Na2CoGeO4 (Pc): theory against experiment

Volume: calculated: r2SCAN meta-GGA 13.28 Å³/atom; r²SCAN+U 13.35 Å³/atom; DFT (PBE) 13.83 Å³/atom | lab: 13.38 Å³/atom (diffraction)